First-principles data

CrAuS2 in R-3m, (10-10)-plane biaxial strain: +2%; r²SCAN50; maximum local spin moment: 3.046 Bohr magnetons; elastic strain energy: 11.81 meV atom⁻¹; mean biaxial stress (tension positive): 4.766 GPa
Al3InBAs5 in R3m; DFT-HSE06 (remark: doubtful: it includes the strain energy of another functional's geometry); E_f: -0.29 eV/atom
In3AlAs2Sb2 in Fmm2; DFT (LDA); atomic volume: 28.8 Å³ per atom
CaMgAu2 in C2/m; SG4; atomic volume: 21.2 Å³ per atom
Pb2CdI6 in P-31m, at 6 GPa; r²SCAN+rVV10; calculated energy gap: 1.70 eV
GaSbO4 in C2/m; DFT-PBEsol; arithmetic mean of the Voigt and Reuss shear moduli: 55.25 GPa; E_VRH: 148.7 GPa; Poisson's ratio from the Hill-averaged bulk and shear moduli: 0.345; longitudinal sound velocity vl (polycrystalline): 6.436 km s⁻¹; polycrystalline shear wave velocity: 3.129 km s⁻¹
V2Nb in Fd-3m; DFT-r2SCAN; electronic density of states near the Fermi level (within about 0.4 eV): 1.313 states/eV per atom
Ba2CN2Br2 in C2/m; WC; atomic volume: 26.0 Å³ per atom
AlGaPBi in Cc; DFT-HSE06; E_f: -0.27 eV/atom
CaMgAu2Al in F222; DFT-HSE06; calculated energy gap: 0.00 eV
BiGaMg2O6 in R3, under biaxial strain of -4.5% in the (10-10) plane, other dimensions fixed; QSGW; calculated lowest direct bandgap: 4.656 eV
In4As2NP in Cm; MACE-MPA-0 (machine-learned potential); frequency of the lowest Γ-point optical mode (negative values denote imaginary frequencies): 46.11 cm⁻¹
MnCaF6 in R-3, (0001)-plane biaxial strain: +1%; DFT-r2SCAN; atomic volume: 14.0 Å³ per atom
ScLu3C2F4 in Cm; DFT-PBEsol (remark: without LO-TO splitting); highest-frequency Γ mode without LO–TO splitting: 631 cm⁻¹
GaLi2BS4 in I-4; DFT-HSE06; calculated energy gap: 4.04 eV
KB2NbO6 in R-3; DFT-PBEsol; static dielectric constant κ: 12.3
Zr3Au6Fe2Co in C2/m, on the lattice of Zr3Ir6Fe2Co; DFT (LDA); electronic density of states near the Fermi level (within about 0.4 eV): 0.562 states/eV per atom
KAgH3 in I4/mmm; DFT-PBEsol; elastic constant C44: 24.45 GPa; highest Γ-point phonon frequency of the simulation cell: 1378 cm⁻¹; Poisson's ratio from the Hill-averaged bulk and shear moduli: 0.202; longitudinal sound velocity vl (polycrystalline): 3.092 km s⁻¹; polycrystalline shear wave velocity: 1.891 km s⁻¹; elastic-constant Debye temperature TD: 266.2 K
Ti2CoN in Cmcm; DFT (LDA); electronic density of states near the Fermi level (within about 0.4 eV): 0.870 states/eV per atom
HgRu2V in Fm-3m, at 10 GPa; HISS+SOC; calculated energy gap: 0.00 eV
AlInTe3 in P21/m, applied [010]–[001] shear of +3.6%; MACE-MPA-0+D3(BJ) (machine-learned potential) (remark: without LO-TO splitting); highest-frequency Γ mode without LO–TO splitting: 353 cm⁻¹
AgBa2O2I in R-3m; DFT-PBEsol; bulk elastic modulus: 44 GPa
KAgSe in P4/nmm; r²SCAN+rVV10; atomic volume: 25.4 Å³ per atom [observed: volume = 25.84 Å³/atom (diffraction)]
ordered Mg2Sn0.5Ge0.5 in P4/mmm; PET-OMAD-S (machine-learned potential); bulk elastic modulus: 45 GPa
ordered ZnS0.75Te0.25 in R3m, [0001] axis strained uniaxially by -3%; DFT-HSE06; calculated lowest direct bandgap: 1.353 eV; elastic strain energy: 6.759 meV atom⁻¹; uniaxial stress σ (positive in tension): -3.231 GPa
TiScO in P4/nmm; PBEsol+DMFT; maximum long-time d-shell magnetic moment in the paramagnetic phase: 0.245 Bohr magnetons; maximum equal-time d-shell moment: 1.649 Bohr magnetons; quasiparticle mass enhancement: 1.196
Ir2TaMg in P4/mmm; OFR2; E_f: -0.56 eV/atom
ordered Mg0.5Hg0.25Zn0.25S in P3m1, at 1 GPa; OFR2; atomic volume: 21.9 Å³ per atom
TaCu3Al2 in P4/mmm; SevenNet-0 (machine-learned potential) (remark: doubtful: it relaxed to a cell whose proportions differ from the given one's by over 8%); frequency of the lowest Γ-point optical mode (negative values denote imaginary frequencies): 58.75 cm⁻¹
Ca2SeF2 in I4/mmm; PBEsol+D4+SOC; harmonic mean of the directional hole effective masses: 0.682 m_0
Al3N2As in P63mc; PET-OMAD-S (machine-learned potential); E_f: -0.79 eV/atom
MgHgS2 in P3m1, +0.75% uniaxial strain along [1-100]; r²SCAN+D3(BJ); atomic volume: 24.0 Å³ per atom